First-principles data

Ge2SiN4 (space group Fd-3m) was studied in rSCAN, where its formation energy equals -0.34 eV per atom.
SiIn (space group Fm$\bar{3}$m) was studied in PET-OMAD-S (machine-learned potential), where its formation energy equals 0.38 eV per atom.
CaBa$_{3}$P$_{2}$O (space group P4/mmm) was studied in DFT (r2SCAN) (remark: doubtful: it includes the strain energy of another functional's geometry), where its formation energy equals -1.44 eV per atom.
Within SevenNet-0 (machine-learned potential), VFeC (space group P3m1) is found to have a formation energy of -0.26 eV per atom.
Zn$_{2}$Cd$_{3}$Mg$_{3}$S$_{8}$ (space group C2/m) was studied in DFT-LDA (remark: doubtful: it includes the strain energy of another functional's geometry), where its formation energy equals -0.95 eV per atom.
Within PW91, Zn$_{6}$S$_{3}$SeTe$_{2}$ (space group P3m1) is found to have a formation energy of -0.65 eV per atom.
IrOS (space group P3m1) was studied in vdW-DF, where its formation energy equals -0.45 eV per atom.
Within PET-OMAD-S (machine-learned potential), ordered In$_{0.5}$Sc$_{0.5}$N (space group C2/m) is found to have a formation energy of -0.92 eV per atom.
TiSiO$_{4}$ (space group I$\bar{4}$) was studied in DFT (PBE), where its formation energy equals -2.92 eV per atom.
SnZrSrBaO$_{6}$ (space group F$\bar{4}$3m) was studied in SCAN (remark: doubtful: it includes the strain energy of another functional's geometry), where its formation energy equals -3.10 eV per atom.
CoAgRbO$_{2}$ (space group Cccm) was studied in PBE+U, where its formation energy equals -0.97 eV per atom.
PtNi (space group Pm$\bar{3}$m) was studied in DFT (PBEsol), where its formation energy equals -0.01 eV per atom. Measurements on PtNi (P4/mmm) find a formation enthalpy of -19 kJ/mol (298 K, calorimetry).
Within PET-MAD-S 1.6 (machine-learned potential), Be$_{4}$CdS$_{5}$ (space group R3m) is found to have a formation energy of -1.07 eV per atom.
AlScP$_{2}$ (space group P3m1) was studied in DFT (PBE), where its formation energy equals -0.74 eV per atom.
ZnTe (space group P63mc) (started as P63mc (form 1)) was studied in SevenNet-l3i5 (machine-learned potential), where its formation energy equals -0.48 eV per atom. When ZnTe (zincblende, F-43m) is measured, the formation enthalpy is -120.5 kJ/mol (298 K).
BiAuTe$_{2}$ (space group P3m1) was studied in DFT (PBEsol), where its formation energy equals 0.07 eV per atom.
Within DFT-LDA, CsCl-type RbBr is found to have a formation energy of -1.99 eV per atom. Measurements on RbBr (NaCl type, Fm-3m) find a formation enthalpy of -391.2 kJ/mol, or -2.027 eV/atom (298 K).
ordered Ge$_{1.5}$Sn$_{1.5}$N$_{4}$ (space group Pm) was studied in PET-OMat-S (machine-learned potential), where its formation energy equals 0.16 eV per atom.
Within revPBE, Zr$_{2}$HfBa$_{3}$O$_{9}$ (space group Cmmm) (remark: doubtful: it includes the strain energy of another functional's geometry) is found to have a formation energy of -3.12 eV per atom.
Within DFT (PBE), Ca2AlTaO6 (space group P4/mmm) (remark: doubtful: it includes the strain energy of another functional's geometry) is found to have a formation energy of -2.96 eV per atom.
ZnCuO$_{2}$ (space group P3m1) was studied in MACE-MPA-0 (machine-learned potential), where its formation energy equals -1.03 eV per atom.
Within DFT (PBE), PdNiSi$_{2}$ (space group P2$_{1}$/m) is found to have a formation energy of -0.50 eV per atom.
Within AM05, W$_{3}$Ni$_{2}$ (space group Immm) is found to have a formation energy of 0.14 eV per atom.
AuSbS$_{2}$ (space group C2/c) was studied in DFT (r2SCAN) (remark: doubtful: it includes the strain energy of another functional's geometry), where its formation energy equals -0.21 eV per atom.
TiRu3O8 (space group P2/m) was studied in DFT (r2SCAN) (remark: doubtful: it includes the strain energy of another functional's geometry), where its formation energy equals -1.67 eV per atom.
NbHfSi$_{4}$ (space group F222) was studied in PET-OMat-S (machine-learned potential), where its formation energy equals -0.50 eV per atom.
Within DFT-LDA, SnSi$_{5}$C$_{6}$ (space group P31m) (remark: doubtful: it includes the strain energy of another functional's geometry) is found to have a formation energy of -0.07 eV per atom.
Within PBE+U, CoFe$_{2}$BO$_{5}$ (space group P$\bar{1}$) is found to have a formation energy of -1.87 eV per atom.
Nb$_{5}$TaN$_{6}$ (space group P$\bar{6}$m2) was studied in DFT-LDA (remark: doubtful: it includes the strain energy of another functional's geometry), where its formation energy equals -1.54 eV per atom.
GaInO$_{3}$ (space group R32) was studied in DFT (PBE) (remark: doubtful: it includes the strain energy of another functional's geometry), where its formation energy equals -1.57 eV per atom.
ordered W$_{0.5}$Mo$_{0.5}$S$_{2}$ (space group P$\bar{3}$m1) was studied in PBE+D3(BJ), where its formation energy equals -0.99 eV per atom.
Within rev-vdW-DF2, ordered Sc$_{0.125}$In$_{0.875}$N (space group C2/m) (remark: doubtful: it includes the strain energy of another functional's geometry) is found to have a formation energy of -0.09 eV per atom.